Computed values

Within DD-PBE0, hafnium replacing gadolinium (site 1 of 2) in bixbyite Gd2O3 (substitution level 1/16) is found to have a calculated ε(lowest unoccupied) − ε(highest occupied) of 0.000 eV.
A neutral missing vanadium atom (6-fold site) in GaV5Ge2 (C2/c) (32-site supercell, all Δμ = 0 relative to the elemental phases) was studied in HSE (remark: doubtful: it includes the strain energy of another functional's geometry), where its formation enthalpy equals 2.70 eV.
A neutral missing mercury atom (site 1 of 2) in Zn2HgTe3 (Cm) (cell size N_atoms = 36) was studied in OFR2 (remark: doubtful), where its total magnetic moment per cell equals 0.148 Bohr magnetons and its largest single-site spin moment (m_max) equals 0.028 Bohr magnetons.
Within optPBE-vdW, Zn3S2Te (P63mc) (remark: doubtful: the gap is so narrow that the bands may be inverted) is found to have a CBM effective mass of 0.11 mₑ.
Measurements on bulk Hf3N4 (I-43d) find a band gap of 2.05 eV (soft X-ray absorption and emission spectroscopy). Within HSE03, the Hf3N4(10-11) surface (R-3m) (14.6-Å-thick slab) is found to have a calculated min. direct gap of 2.405 eV.
The (001) surface of Mg8Ga (I4/mmm) (6.6 Å film) was studied in SOGGA, where its average DOS within approximately ±0.2 eV of the Fermi level equals 0.609 states/eV per atom.
Ta2HfSi2 (P4/mbm) was studied in r²SCAN, where its E_form equals -0.70 eV atom⁻¹.
Within r2SCAN+rVV10, neutral antisite niobium on the tellurium sublattice (site 4 of 8) in MoW2NbTe8 (P3m1) (cell size N_atoms = 36) is found to have an average outward displacement of the defect's nearest neighbors of -0.287 Å and a maximum change in position of a host atom of 0.290 Å.
Chlorine replacing sulfur (site 3 of 3) in ZrHfS3Te (P-3m1) (substitution level 1/18) was studied in rVV10, where its average DOS within approximately ±0.4 eV of the Fermi level equals 0.318 states/eV per atom.
the SnAu3Mg2Sr3(010) surface (Amm2) (6.7-Å-thick slab) was studied in N12, where its average DOS within approximately ±0.2 eV of the Fermi level equals 0.557 states/eV per atom.
In substituting for Sn in SrIrZnSn (R3m) (1 in 8) was studied in HSE03, where its average DOS within approximately ±0.4 eV of the Fermi level equals 0.396 states/eV per atom.
Within DFT-LDA, BiHg5Te6 (P1) (closely spaced dopants) (remark: doubtful: it includes the strain energy of another functional's geometry) is found to have an energy change ΔE on forming the pair from isolated defects of -0.436 eV.
Within GGA-PBEsol, the (001) surface of Cr2Al3 (P4132) (11.3 Å film) (remark: doubtful) is found to have a surface energy σ of 2.00 J/m^2.
Within HSE, the PdPtZrMg(110) surface (F-43m) (13.7-Å-thick slab) is found to have a calculated E_g of 0.00 eV.
Within SCAN+rVV10, a neutral missing barium atom (6-fold site) in Ba4N2HBr (R-3m) (32-site supercell, all Δμ = 0 relative to the elemental phases) (remark: doubtful: it includes the strain energy of another functional's geometry) is found to have a formation enthalpy of 3.84 eV.
Within mTASK, CsH2I (Pmmn) (remark: doubtful) is found to have a reciprocal of the direction-averaged inverse hole effective mass of 2.544 mₑ.
tetragonal Ru2Si3 (P-4c2) was studied in MACE-MPA-0 (machine-learned potential), where its E_form equals -0.59 eV atom⁻¹.
Within GGA-PBEsol, the SnCu2Ca2(010) surface (C2/c) (5.6-Å-thick slab) is found to have an average DOS within approximately ±0.4 eV of the Fermi level of 0.585 states/eV per atom.
The (11-20) surface of BaSrZn2Sn2 (P-3m1) (4.6 Å film) was studied in optB88-vdW (remark: doubtful: it includes the strain energy of another functional's geometry), where its surface energy σ equals 0.74 J/m^2.
PdNi3Pt4Mg (Fmm2) was studied in GGA-PBEsol, where its enthalpy of mixing ΔH_mix from the I4/mmm end members MgPt4Pd4 and MgPt4Ni4 equals 8.266 meV/atom, its VRH Poisson's ratio equals 0.317, its aggregate compressional wave velocity V_P equals 4.662 km s⁻¹, its speed of sound (shear waves, polycrystal) equals 2.413 km s⁻¹ and its Debye temperature from elastic wave velocities equals 337.6 K.
Within HSE, neutral antisite mercury on the tellurium sublattice in Hg2Cd2S3Te (Pm) (cell size N_atoms = 32) is found to have a calculated widest gap in the density of states around E_F of 0.841 eV and a calculated ε(lowest unoccupied) − ε(highest occupied) of 0.841 eV.
Ni7Pt4Ir (P-3m1) was studied in DFT-LDA, where its average DOS within approximately ±0.4 eV of the Fermi level equals 1.513 states/eV per atom, its electron spin polarization in an energy window around E_F equals -40.70 % and its largest single-site spin moment (m_max) equals 0.750 Bohr magnetons.
Ba2BiNbO6 (C2/m) was studied in HSE, where its mean atomic volume equals 15.6 A^3/atom.
Hafnium replacing yttrium in RhYMg (P31m) (substitution level 1/9) was studied in r2SCAN-L (remark: doubtful: it includes the strain energy of another functional's geometry), where its substitution energy E_sub equals 0.62 eV.
the In2AuBaGe(100) surface (I4mm) (9.3-Å-thick slab) was studied in optB88-vdW, where its average DOS within approximately ±0.2 eV of the Fermi level equals 0.665 states/eV per atom.
Ni4Ru3CoSi4 (Pm) was studied in r²SCAN, where its average DOS within approximately ±0.4 eV of the Fermi level equals 0.807 states/eV per atom, its polycrystalline shear modulus in the Voigt-Reuss-Hill approximation equals 94.78 GPa, its E_VRH equals 252.4 GPa, its enthalpy of mixing ΔH_mix from the Pnma end members CoNiSi and RuNiSi equals 15.56 meV/atom, its VRH Poisson's ratio equals 0.332 and its aggregate compressional wave velocity V_P equals 6.662 km s⁻¹.
Within r²SCAN, a neutral missing fluorine atom in TaCs2F2Br4 (C2/m) (cell size N_atoms = 36) is found to have an average DOS within approximately ±0.4 eV of the Fermi level of 0.314 states/eV per atom.
Tungsten replacing niobium in NbTaCN (R-3m) (substitution level 1/8) was studied in r²SCAN, where its cell parameter a equals 3.147 Å, its c equals 30.84 Å, its average distance from the dopant site to its 6 nearest neighbors equals 2.216 Å and its volume change per atom equals -0.320 %.
CdAl3Pd12 (Im-3m) was studied in GGA-PBEsol (remark: doubtful: the cell and its end members may not have kept one structure), where its enthalpy of mixing ΔH_mix from the Pm-3m end members Pd3Cd and Pd3Al equals 5.587 meV/atom.
Within MACE-MPA-0 (machine-learned potential), Ga substituting for Al in Ti2Cu3Al (P63/mmc) (1 in 6) is found to have a substitution energy E_sub of 0.00 eV.
Within PET-OMat-S (machine-learned potential), ZrNiGe (Pnma) is found to have a mean atomic volume of 15.7 A^3/atom.
the Al3MnY3Ge2(10-10) surface (P-62m) (6.0-Å-thick slab) was studied in HISS (remark: not the ground state; doubtful: it includes the strain energy of another functional's geometry), where its surface energy σ equals 1.29 J/m^2.